{"compound": "Cd1 Cs2 O3 Zn1", "space_group": "Pc", "system": "under biaxial strain of +3% in the (100) plane", "method": "DFT (PBEsol)", "cell parameter a [Å]": 6.176, "b [Å]": 6.705, "lattice parameter c [Å]": 7.165, "density [g/cm^3]": 6.126, "mean nearest-neighbour (NN) spacing [Å]": 2.271, "distance from cesium to the closest atom in its first coordination shell [Å]": 2.801}
{"compound": "Hf2 S3 Se3 Ti1", "space_group": "P3m1", "system": "under biaxial strain of -1.2% in the (0001) plane", "method": "PBE+D3(BJ)", "cell parameter a [Å]": 3.548, "lattice parameter c [Å]": 17.61, "density [g/cm^3]": 6.383, "mean nearest-neighbour (NN) spacing [Å]": 2.531, "distance from titanium to the closest atom in its first coordination shell [Å]": 2.425, "maximum first-shell bond length around titanium [Å]": 2.586}
{"compound": "Ba2SnPbO6", "space_group": "P4/mmm", "system": "at 2.5 GPa", "method": "DFT (PBEsol)", "cell parameter a [Å]": 4.186, "lattice parameter c [Å]": 8.382, "density [g/cm^3]": 7.876, "mean nearest-neighbour (NN) spacing [Å]": 2.241, "distance from barium to the closest atom in its first coordination shell [Å]": 2.929, "maximum first-shell bond length around barium [Å]": 2.995}
{"compound": "Fe1 O5 Pb1 V1", "space_group": "C2/m", "method": "PBE+U", "cell parameter a [Å]": 11.01, "b [Å]": 5.710, "lattice parameter c [Å]": 7.762, "conventional unit-cell parameter β [°]": 103.4}
{"compound": "β-NbNO", "system": "-1.5% [001] uniaxial strain", "method": "DFT (PBE)", "cell parameter a [Å]": 5.009, "b [Å]": 5.068, "lattice parameter c [Å]": 5.134, "density [g/cm^3]": 6.357, "mean nearest-neighbour (NN) spacing [Å]": 2.011, "distance from niobium to the closest atom in its first coordination shell [Å]": 1.992, "expt.": "NbNO (P21/c): a = 4.97, b = 5.033, c = 5.193 Å (298 K, X-ray diffraction, on the paper's own axes)"}
{"compound": "As1 Cd1 Cl1 Mn1", "space_group": "R3m", "system": "under biaxial strain of -2% in the (10-10) plane", "method": "DFT (PBE)", "remark": "not the ground state", "cell parameter a [Å]": 4.325, "lattice parameter c [Å]": 20.74, "density [g/cm^3]": 4.222, "mean nearest-neighbour (NN) spacing [Å]": 2.533, "distance from manganese to the closest atom in its first coordination shell [Å]": 2.504, "maximum first-shell bond length around manganese [Å]": 2.560}
{"compound": "BaMnPAs", "space_group": "I4/mmm", "method": "DFT (PBEsol)", "cell parameter a [Å]": 3.917, "lattice parameter c [Å]": 23.09, "density [g/cm^3]": 5.590, "mean nearest-neighbour (NN) spacing [Å]": 2.687, "distance from manganese to the closest atom in its first coordination shell [Å]": 2.335, "maximum first-shell bond length around manganese [Å]": 2.335}
{"compound": "As1 Ni2 P1", "space_group": "C2/m", "system": "under biaxial strain of +2.4% in the (100) plane", "method": "DFT (PBEsol)", "cell parameter a [Å]": 11.32, "b [Å]": 3.574, "lattice parameter c [Å]": 6.203, "density [g/cm^3]": 6.944, "mean nearest-neighbour (NN) spacing [Å]": 2.306, "distance from nickel to the closest atom in its first coordination shell [Å]": 2.251}
{"compound": "Au1 In1 S1", "space_group": "Pma2", "method": "rVV10", "remark": "doubtful", "cell parameter a [Å]": 7.133, "b [Å]": 4.562, "lattice parameter c [Å]": 10.18}
{"compound": "rock-salt vanadium nitride", "method": "DFT (PBEsol)", "cell parameter a [Å]": 4.088, "density [g/cm^3]": 6.315, "mean nearest-neighbour (NN) spacing [Å]": 2.044, "expt.": "a = 4.136 Å (NaCl type), density = 6 g/cm³"}
{"compound": "Li2 Se2 V1", "space_group": "P-4m2", "system": "P-4m2 configuration, 67% heteroatomic pairs", "method": "DFT (PBEsol)", "cell parameter a [Å]": 4.162, "lattice parameter c [Å]": 5.922, "density [g/cm^3]": 3.605, "mean nearest-neighbour (NN) spacing [Å]": 2.525}
{"compound": "Co6 Si6 Zr1", "space_group": "P6/mmm", "method": "r2SCAN meta-GGA", "cell parameter a [Å]": 4.866, "lattice parameter c [Å]": 7.469, "density [g/cm^3]": 6.651, "mean nearest-neighbour (NN) spacing [Å]": 2.350}
{"compound": "Ag1 Hf2 La1 O6", "space_group": "P4/mmm", "system": "at p = 8 GPa", "method": "DFT (PBE)", "cell parameter a [Å]": 4.005, "lattice parameter c [Å]": 8.231, "density [g/cm^3]": 8.800, "mean nearest-neighbour (NN) spacing [Å]": 2.177}
{"compound": "Ge3 Si3 Sn2", "space_group": "Cm", "method": "r2SCAN meta-GGA", "cell parameter a [Å]": 13.68, "b [Å]": 4.076, "lattice parameter c [Å]": 7.141, "density [g/cm^3]": 4.572, "mean nearest-neighbour (NN) spacing [Å]": 2.472, "conventional unit-cell parameter β [°]": 100.0}
{"compound": "titanium orthosilicate", "space_group": "P2", "method": "DFT (PBEsol)", "cell parameter a [Å]": 5.823, "b [Å]": 5.333, "lattice parameter c [Å]": 9.238, "density [g/cm^3]": 2.430, "mean nearest-neighbour (NN) spacing [Å]": 1.676, "conventional unit-cell parameter β [°]": 90.09}
{"compound": "Au1 Cl1 Ga1 Sb1", "space_group": "R3m", "system": "at p = 1.5 GPa", "method": "DFT (PBE)", "cell parameter a [Å]": 4.083, "lattice parameter c [Å]": 20.48, "density [g/cm^3]": 7.142, "mean nearest-neighbour (NN) spacing [Å]": 2.749}
{"compound": "Ge1 O6 Sn1 Zn2", "space_group": "R3", "system": "under biaxial strain of -0.8% in the (0001) plane", "method": "DFT (PBEsol)", "cell parameter a [Å]": 5.119, "lattice parameter c [Å]": 13.68, "density [g/cm^3]": 6.707, "mean nearest-neighbour (NN) spacing [Å]": 1.937, "distance from zinc to the closest atom in its first coordination shell [Å]": 1.970, "maximum first-shell bond length around zinc [Å]": 1.988}
{"compound": "Ir1 Pt1 Si4", "space_group": "R-3m", "system": "at p = 2 GPa", "method": "DFT (PBEsol)", "cell parameter a [Å]": 4.022, "lattice parameter c [Å]": 19.77, "density [g/cm^3]": 8.989, "mean nearest-neighbour (NN) spacing [Å]": 2.445, "mean bond length between the Pt site and its 8 nearest neighbours [Å]": 2.485}
{"compound": "Ge11 Pb5", "space_group": "P3m1", "system": "under biaxial strain of +3% in the (0001) plane", "method": "r2SCAN meta-GGA", "cell parameter a [Å]": 4.412, "lattice parameter c [Å]": 28.12, "density [g/cm^3]": 6.429, "mean nearest-neighbour (NN) spacing [Å]": 2.620, "distance from lead to the closest atom in its first coordination shell [Å]": 2.720, "maximum first-shell bond length around lead [Å]": 2.759}
{"compound": "O8 Ti1 Zr3", "space_group": "Amm2", "system": "-1.5% [100] uniaxial strain", "method": "DFT (PBE)", "cell parameter a [Å]": 3.528, "b [Å]": 7.198, "lattice parameter c [Å]": 10.61, "density [g/cm^3]": 5.543, "mean nearest-neighbour (NN) spacing [Å]": 2.011, "distance from oxygen to the closest atom in its first coordination shell [Å]": 1.949}
{"compound": "B3 C1 Ti4", "space_group": "Pm", "system": "under biaxial strain of +1.6% in the (001) plane", "method": "DFT (PBE)", "cell parameter a [Å]": 4.610, "b [Å]": 3.032, "lattice parameter c [Å]": 6.019, "density [g/cm^3]": 4.656, "mean nearest-neighbour (NN) spacing [Å]": 2.059, "distance from boron to the closest atom in its first coordination shell [Å]": 1.777}
{"compound": "Br5 Cd1 Cl1 Cs2 Sn1", "space_group": "Amm2", "system": "at p = 6 GPa", "method": "DFT (PBEsol)", "cell parameter a [Å]": 5.364, "b [Å]": 10.65, "lattice parameter c [Å]": 10.43, "density [g/cm^3]": 5.195, "mean nearest-neighbour (NN) spacing [Å]": 2.804, "distance from chlorine to the closest atom in its first coordination shell [Å]": 2.494}
{"compound": "silica", "space_group": "C2", "system": "under biaxial strain of -1% in the (001) plane", "method": "DFT (PBE)", "cell parameter a [Å]": 7.587, "b [Å]": 11.95, "lattice parameter c [Å]": 4.982, "density [g/cm^3]": 1.924, "mean nearest-neighbour (NN) spacing [Å]": 1.625, "distance from oxygen to the closest atom in its first coordination shell [Å]": 1.613, "expt.": "unstrained SiO2 (phase not stated): density = 2.65 g/cm³ (crystalline)"}
{"compound": "O6 Sr2 Ti1 Zr1", "space_group": "Amm2", "system": "at p = 2 GPa", "method": "DFT (PBEsol)", "cell parameter a [Å]": 7.915, "b [Å]": 5.705, "lattice parameter c [Å]": 5.757, "density [g/cm^3]": 5.243, "mean nearest-neighbour (NN) spacing [Å]": 2.060, "distance from strontium to the closest atom in its first coordination shell [Å]": 2.614}
{"compound": "SnGeSeTe", "space_group": "Pmn21", "system": "+1% uniaxial strain along [001]", "method": "rev-vdW-DF2", "cell parameter a [Å]": 4.186, "b [Å]": 11.79, "lattice parameter c [Å]": 4.516, "density [g/cm^3]": 5.929, "mean nearest-neighbour (NN) spacing [Å]": 2.766, "distance from tin to the closest atom in its first coordination shell [Å]": 2.762}
{"compound": "rock-salt potassium iodide", "system": "at p = 1.5 GPa", "method": "r2SCAN meta-GGA", "cell parameter a [Å]": 6.873, "density [g/cm^3]": 3.396, "mean nearest-neighbour (NN) spacing [Å]": 3.437, "distance from potassium to the closest atom in its first coordination shell [Å]": 3.437, "maximum first-shell bond length around potassium [Å]": 3.437, "dilatation ΔV/V [%]": -9.080, "expt.": "KI (Fm-3m) at ambient pressure: a = 7.066 Å (starting material, X-ray diffraction); KI (NaCl type, Fm-3m) at ambient pressure: density = 3.12 g/cm³"}
{"compound": "Pb2 S1 Se1", "space_group": "P4/mmm", "method": "DFT (PBEsol)", "cell parameter a [Å]": 4.247, "lattice parameter c [Å]": 6.002, "density [g/cm^3]": 8.057, "mean nearest-neighbour (NN) spacing [Å]": 3.001, "distance from sulfur to the closest atom in its first coordination shell [Å]": 3.001, "maximum first-shell bond length around sulfur [Å]": 3.003}
{"compound": "C1 Si1 Sn1 Ta1", "space_group": "Pmm2", "method": "DFT (PBE)", "cell parameter a [Å]": 2.997, "b [Å]": 3.101, "lattice parameter c [Å]": 7.343, "density [g/cm^3]": 8.265, "mean nearest-neighbour (NN) spacing [Å]": 2.147, "distance from tantalum to the closest atom in its first coordination shell [Å]": 2.709}
{"compound": "Hf1 Nb1 O8 Zr2", "space_group": "P-4m2", "system": "at p = 8 GPa", "method": "DFT (PBEsol)", "cell parameter a [Å]": 3.528, "lattice parameter c [Å]": 10.03, "density [g/cm^3]": 7.739, "mean nearest-neighbour (NN) spacing [Å]": 2.060, "distance from zirconium to the closest atom in its first coordination shell [Å]": 2.067, "maximum first-shell bond length around zirconium [Å]": 2.069}
{"compound": "Ge1 O8 Si3", "space_group": "P3", "method": "DFT (PBEsol)", "cell parameter a [Å]": 5.082, "lattice parameter c [Å]": 8.753, "density [g/cm^3]": 2.416, "mean nearest-neighbour (NN) spacing [Å]": 1.626}
{"compound": "Hf2 S6 Zr1", "space_group": "P-3m1", "system": "under biaxial strain of -1.5% in the (0001) plane", "method": "PBE+D3(BJ)", "cell parameter a [Å]": 3.556, "lattice parameter c [Å]": 17.32, "density [g/cm^3]": 5.608, "mean nearest-neighbour (NN) spacing [Å]": 2.532, "distance from hafnium to the closest atom in its first coordination shell [Å]": 2.527, "maximum first-shell bond length around hafnium [Å]": 2.527}
{"compound": "Ni3Fe", "space_group": "R-3m", "system": "-1.2% uniaxial strain along [0001]", "method": "DFT (PBEsol)", "cell parameter a [Å]": 2.467, "lattice parameter c [Å]": 23.89, "density [g/cm^3]": 9.175, "mean nearest-neighbour (NN) spacing [Å]": 2.447, "distance from iron to the closest atom in its first coordination shell [Å]": 2.447, "maximum first-shell bond length around iron [Å]": 2.467}